[TASK] Sr2ScRuO6 [C2/m, No. 12] (remark: not the ground state): largest spin moment on one atom = 2.119 μB; vs experimental value: Sr2ScRuO6 (P21/c): ordered moment = 1.97 μB (for Ru, 3 K, neutron powder diffraction)
[HSE06 hybrid DFT] Ba2Ag3InAl4 [P-4m2], neutral Al vacancy (site 3 of 3), 30-atom cell: density of states within about 0.4 eV of the Fermi level = 0.459 states/eV per atom
[HISS+SOC] PbCd3S4 [Cm], (010) surface, 8.4 Å film: electron affinity = 3.3 eV
[HSE06 hybrid DFT] La2Pd4Ge3As [P4mm, No. 99], As_{Ge}[0] (site 3 of 3), calculated in a cell of 30 atoms: density of states within about 0.4 eV of the Fermi level = 0.358 states/eV per atom
[EAM (force field)] Co2Pt4AuCu [P4mm, No. 99]: bulk modulus = 213 GPa
[PET-OMat-S (machine-learned potential)] ordered Nb2In0.5Ga0.5B [P-6m2, No. 187], Ge_{In}, 1 of 4 replaced: substitution energy = -0.4 eV
[HSE06 hybrid DFT] Ga2SiTe [I-42d]: calculated band gap = 1.4 eV
[DFT (PBEsol)] LiAuH2 (11-20) [R-3m, No. 166], d_slab = 11.0 Å: electron affinity = 4.0 eV
[r2SCAN meta-GGA] CaMgCu [P21/c], In substituting for Mg, 1 in 8: lattice constant a = 6.483 Å, lattice constant b = 5.693 Å, lattice constant c = 7.960 Å, mean distance from the doped site to its 3 nearest neighbours = 2.761 Å, change in volume per atom = -0.593 %
[optB88-vdW] Sc2PBi [R-3m, No. 166], Zr_{Sc}, 1 of 14 replaced (remark: doubtful: it includes the strain energy of another functional's geometry): substitution energy = 0.6 eV
[PBEsol+DMFT] Cu4NiSi2S7 [P1, No. 1]: largest lasting moment of a d shell in the paramagnet = 0.681 μB, largest instantaneous moment of a d shell = 1.062 μB
[DFT (PBEsol)] rutile IrO2: volume = 11 Å³/atom; vs experimental value: volume = 10.68 Å³/atom (diffraction)
[r2SCAN+D3(BJ)] InSbS [C2/m]: hole mass (harmonic mean over directions) = 0.598 m_e
[PET-MAD-S 1.6 (machine-learned potential)] Ti5Si3 [P63/mcm], Bi substituting for Ti (8-fold site), 1 in 30: substitution energy = 4.4 eV
[DFT (PBEsol)] MgSnPAs [Cc] (remark: doubtful): static permittivity = 13
[HSE06 hybrid DFT] PdAu4Ag3, (100) surface slab, t_film ≈ 10 Å, surface ∥ parent {110}_tet, Cd replacing the outermost Ag: work function = 4.4 eV
[MS0] HfSeTe [C2/m, No. 12], two-dimensional (2D) nanosheet, 2-layer: ionization energy = 5.0 eV
[DFT (PBEsol)] Zr2Ag3PdSn2 [Pn-3m]: energy of formation = -0.3 eV/atom
[DFT (PBEsol)] Ba2Au5As3 [C222], Pb substituting for Au (site 4 of 4), 1 in 15: lattice constant a = 6.966 Å, lattice constant b = 6.949 Å, lattice constant c = 9.772 Å, mean distance from the doped site to its 5 nearest neighbours = 2.908 Å, change in volume per atom = 1.717 %
[r2SCAN meta-GGA] Sr2InTaO6 [C2/m, No. 12], S_{O} (3-fold site), 1 of 24 replaced: lattice constant a = 10.11 Å, lattice constant b = 5.753 Å, lattice constant c = 5.805 Å, mean distance from the doped site to its 2 nearest neighbours = 2.402 Å, change in volume per atom = 3.091 %
[r2SCAN+D4] AgBi2S3F (010) [P21/m, No. 11], d_slab = 9.8 Å (remark: doubtful: it includes the strain energy of another functional's geometry): surface energy = 0.5 J/m2
[revTPSS] Ca2Ir4InGe3 [P-4m2], As substituting for Ge (4-fold site), 16.7% As: density of states within about 0.4 eV of the Fermi level = 0.436 states/eV per atom
[TM] ordered Cd0.25Zn0.75S0.75Te0.25 [P3m1, No. 156], In_{Cd} (next to 1 S and 3 Te), 1 of 6 replaced (remark: doubtful: it includes the strain energy of another functional's geometry): substitution energy = 0.8 eV
[DFT (PBEsol)] 21R-SiC [R3m], Se substituting for C (site 1 of 7), 14.3% Se (remark: doubtful): net spin moment of the cell = 0.161 μB, largest spin moment on one atom = 0.065 μB
[HSEsol] HfZr2N3 [P-6m2, No. 187], Vac_{Zr}[0] (site 2 of 3), calculated in a cell of 48 atoms: density of states within about 0.4 eV of the Fermi level = 0.208 states/eV per atom
[HSE06 hybrid DFT] Mo2Rh5Co [Amm2, No. 38], O_{i}[0], calculated in a cell of 32 atoms: density of states within about 0.4 eV of the Fermi level = 0.442 states/eV per atom, spin polarisation near the Fermi level = 5.39 %, net spin moment of the cell = 10.18 μB, largest spin moment on one atom = 2.236 μB
[r2SCAN+rVV10] LaMnAl3 [R-3m, No. 166], Co_{Mn}, 1 of 7 replaced: density of states within about 0.4 eV of the Fermi level = 0.330 states/eV per atom
[DFT-LDA] WGe2 [I4/mmm, No. 139]: density of states within about 0.4 eV of the Fermi level = 0.271 states/eV per atom
[DFT (PBEsol)] Sr6TeS4Se [C2/m, No. 12]: hole mass (harmonic mean over directions) = 0.482 m_e, energy of mixing from Sr6S5Se and Sr6Te5Se in the C2/m structure = 26.23 meV/atom
[HSE06 hybrid DFT] RhWO5 [Pmma, No. 51] (remark: doubtful: it includes the strain energy of another functional's geometry): energy of formation = -1.3 eV/atom
[PET-MAD-S 1.6 (machine-learned potential)] Sr5CaZn6 [Cmmm], (100) surface, 8.0 Å film: surface energy = 0.6 J/m2
[TM] CsVAs2S7 [C2, No. 5] (remark: doubtful: it includes the strain energy of another functional's geometry): energy of formation = -0.5 eV/atom